As measured, undoped WO3 (P21/c) has a band gap of 2.8 eV (approximate). When oxygen-site fluorine (site 3 of 3) in WO3 (tungsten(VI) oxide) in P212121, #19 (1 in every 24 substituted) is calculated with PBEsol, the calculated largest eigenvalue gap in the neighborhood of the Fermi level is 1.079 eV and the calculated HOMO-LUMO gap is 0.000 eV.

When a neutral native silicon interstitial in X2-scandium oxyorthosilicate (supercell size: 32 atoms) is calculated with TASK (remark: doubtful), the calculated largest eigenvalue gap in the neighborhood of the Fermi level is 1.906 eV.

When a neutral Mg interstitial in MgCd2SnO4 in Amm2 (32-atom cell) is calculated with DSH (remark: doubtful: a label or description may not fit the structure that was computed), the calculated largest eigenvalue gap in the neighborhood of the Fermi level is 0.581 eV.

We ran HSE06 on Ag substituting for W in scheelite-type BaWO4 in I41/a (1 in 4) and found that its calculated largest eigenvalue gap in the neighborhood of the Fermi level is 1.919 eV, its calculated HOMO-LUMO gap is 1.608 eV, its total magnetic moment per cell is 3 μB and its largest single-site spin moment (m_max) is 0.808 μB.

When zinc-site gallium (site 3 of 3) in Zn3PBrI2 in Pm, #6 (1 in every 12 substituted) is calculated with r²SCAN+D4, the calculated largest eigenvalue gap in the neighborhood of the Fermi level is 1.317 eV and the calculated HOMO-LUMO gap is 0.385 eV.

When sulfur-site antimony in Mg6SSe5 in C2/m, #12 (1 in every 4 substituted) is calculated with r²SCAN+D3(BJ), the calculated largest eigenvalue gap in the neighborhood of the Fermi level is 1.187 eV and the calculated HOMO-LUMO gap is 0.227 eV.

When selenium-site phosphorus (site 2 of 5) in W4Se5Te3 in Cm, #8 (P doping level: 20%) is calculated with rev-vdW-DF2, the calculated largest eigenvalue gap in the neighborhood of the Fermi level is 0.312 eV and the calculated HOMO-LUMO gap is 0.000 eV.

We ran LDA on tellurium-site bismuth (next to 1 Cd, 1 Hg and 2 Mg) in Mg2CdHgTe4 in Amm2, #38 (1 in every 16 substituted) and found that its calculated largest eigenvalue gap in the neighborhood of the Fermi level is 0.572 eV and its calculated HOMO-LUMO gap is 0.000 eV.

We ran r²SCAN on scandium-site germanium (site 1 of 2) in Y3ScO6 in R-3, #148 (1 in every 4 substituted) and found that its calculated largest eigenvalue gap in the neighborhood of the Fermi level is 3.627 eV and its calculated HOMO-LUMO gap is 0.454 eV.

When CsNiBr3 in P63/mmc is calculated with DD-r²SCANH, the calculated largest eigenvalue gap in the neighborhood of the Fermi level is 4.738 eV, the calculated HOMO-LUMO gap is 4.738 eV and the largest single-site spin moment (m_max) is 1.674 μB.

We ran r²SCAN on beryllium-site gold in BeCd3Te4 in P-43m, #215 (1 in every 4 substituted) and found that its calculated largest eigenvalue gap in the neighborhood of the Fermi level is 1.320 eV and its calculated HOMO-LUMO gap is 0.000 eV.

Experiment gives AgAlGeSe4 (phase not stated) an optical gap of 2.02 eV (298 K). We ran evGW@r²SCAN on AgAlGeSe4 in I-4, #82 and found that its calculated largest eigenvalue gap in the neighborhood of the Fermi level is 2.797 eV and its calculated HOMO-LUMO gap is 2.797 eV.

In experiments on ZnSnSb2 (I-42d), the band gap is 0.4 eV. We ran HSE03 on ZnSnSb2 in I-42d and found that its calculated largest eigenvalue gap in the neighborhood of the Fermi level is 0.356 eV and its calculated HOMO-LUMO gap is 0.356 eV.

When zirconium-site tantalum (site 2 of 2) in Zr3Ni4Bi2Sb2 in Fmm2, #42 (1 in every 9 substituted) is calculated with r²SCAN+rVV10, the calculated largest eigenvalue gap in the neighborhood of the Fermi level is 0.597 eV and the calculated HOMO-LUMO gap is 0.000 eV.

In the lab, In2S3 (I41/amd) shows a band gap of 2.1 eV. When In2S3 in Cm is calculated with DD-PBE0, the calculated largest eigenvalue gap in the neighborhood of the Fermi level is 2.167 eV and the calculated HOMO-LUMO gap is 2.167 eV.

When S substituting for F in Ag2H2OFI in P21 (1 in 4) is calculated with GW (G0W0 from r²SCAN) (remark: doubtful), the calculated largest eigenvalue gap in the neighborhood of the Fermi level is 1.255 eV.

When SiC (P63mc) is measured, the band gap is 3.23 eV (4H, approximate). When 4H-silicon carbide is calculated with DD-r²SCANH, the calculated largest eigenvalue gap in the neighborhood of the Fermi level is 3.461 eV and the calculated HOMO-LUMO gap is 3.461 eV.

We ran HSE06 on gallium-site zinc in full-Heusler VFe2Ga (1 in every 8 substituted) and found that its calculated largest eigenvalue gap in the neighborhood of the Fermi level is 0.919 eV and its calculated HOMO-LUMO gap is 0.000 eV.

When antimony-site silicon in Al3PAsSb in P3m1, #156 (1 in every 4, with +2.4% equibiaxial strain parallel to (0001) in the ordered crystal's frame) is calculated with PBEsol+D3(BJ), the calculated largest eigenvalue gap in the neighborhood of the Fermi level is 0.547 eV and the calculated HOMO-LUMO gap is 0.000 eV.

We ran r²SCAN+rVV10 on lanthanum iron garnet (La3Fe5O12) and found that its calculated largest eigenvalue gap in the neighborhood of the Fermi level is 0.967 eV and its calculated HOMO-LUMO gap is 0.967 eV.

When a neutral scandium-on-yttrium antisite defect (site 2 of 2) in Y3Sc4N7 in R-3m, #166 (supercell size: 42 atoms) is calculated with SCAN+rVV10, the calculated largest eigenvalue gap in the neighborhood of the Fermi level is 0.360 eV and the calculated HOMO-LUMO gap is 0.360 eV.

We ran DD-PBE0 on hafnium-site antimony in NaLaHf2O6 in Imm2, #44 (1 in every 8 substituted) and found that its calculated largest eigenvalue gap in the neighborhood of the Fermi level is 3.304 eV and its calculated HOMO-LUMO gap is 0.000 eV.

We ran PBEsol on a neutral O vacancy (site 5 of 8) in LiV3O8 in P21/m (48-atom cell) (remark: doubtful: the moment doesn't fit the electron count, so bands are partly filled on this k-mesh) and found that its calculated largest eigenvalue gap in the neighborhood of the Fermi level is 1.789 eV and its calculated HOMO-LUMO gap is 0.000 eV.

When a neutral gallium monovacancy (site 3 of 3) in InGa3Al4Se8 in P3m1, #156 (supercell size: 48 atoms) is calculated with HSE06+D3(BJ), the calculated largest eigenvalue gap in the neighborhood of the Fermi level is 0.842 eV and the calculated HOMO-LUMO gap is 0.000 eV.

We ran HSEsol on molybdenum-site vanadium in MoOCl4 (molybdenum(VI) tetrachloride oxide) in I4, #79 (1 in every 4 substituted) and found that its calculated largest eigenvalue gap in the neighborhood of the Fermi level is 1.998 eV, its calculated HOMO-LUMO gap is 1.998 eV, its total magnetic moment per cell is 1 μB and its largest single-site spin moment (m_max) is 0.429 μB.

When a neutral cadmium-on-tellurium antisite defect in Cd4SSeTe2 in Amm2, #38 (supercell size: 32 atoms) is calculated with DD-r²SCANH, the calculated largest eigenvalue gap in the neighborhood of the Fermi level is 1.367 eV and the calculated HOMO-LUMO gap is 1.367 eV.

We ran HSE06 on I substituting for Se in Cu2HgSiSe2Te2 in C2 (1 in 8) and found that its calculated largest eigenvalue gap in the neighborhood of the Fermi level is 0.696 eV and its calculated HOMO-LUMO gap is 0.000 eV.

When a neutral F interstitial in SrCuNiF6 in C2 (27-atom cell) is calculated with LDA+U (remark: doubtful), the calculated largest eigenvalue gap in the neighborhood of the Fermi level is 0.953 eV.

We ran HSE03 on tin-site lead in a sheet of ZrTi2Sn2Se10 (1 in every 6 substituted) and found that its calculated largest eigenvalue gap in the neighborhood of the Fermi level is 0.552 eV and its calculated HOMO-LUMO gap is 0.552 eV.

Measurements on undoped SrCu2O2 (tetragonal, I41/amd) find a band gap of 3.3 eV (direct). When copper-site rhodium in SrCu2O2 in I41/amd, #141 (1 in every 12 substituted) is calculated with PBEsol (remark: doubtful: it relaxed to a cell whose proportions differ from the given one's by over 8%), the calculated largest eigenvalue gap in the neighborhood of the Fermi level is 0.933 eV and the calculated HOMO-LUMO gap is 0.000 eV.

We ran r²SCAN+rVV10 on indium-site lead (next to 2 As and 2 P) in In2Ga5P6As in P1, #1 (1 in every 4 substituted) and found that its calculated largest eigenvalue gap in the neighborhood of the Fermi level is 0.766 eV and its calculated HOMO-LUMO gap is 0.000 eV.

When iodine-site tellurium (3-fold site) in SrI2 (strontium iodide) in Pbca, #61 (1 in every 16 substituted) is calculated with B1WC, the calculated largest eigenvalue gap in the neighborhood of the Fermi level is 2.519 eV, the calculated HOMO-LUMO gap is 1.592 eV and the total magnetic moment per cell is 1 μB.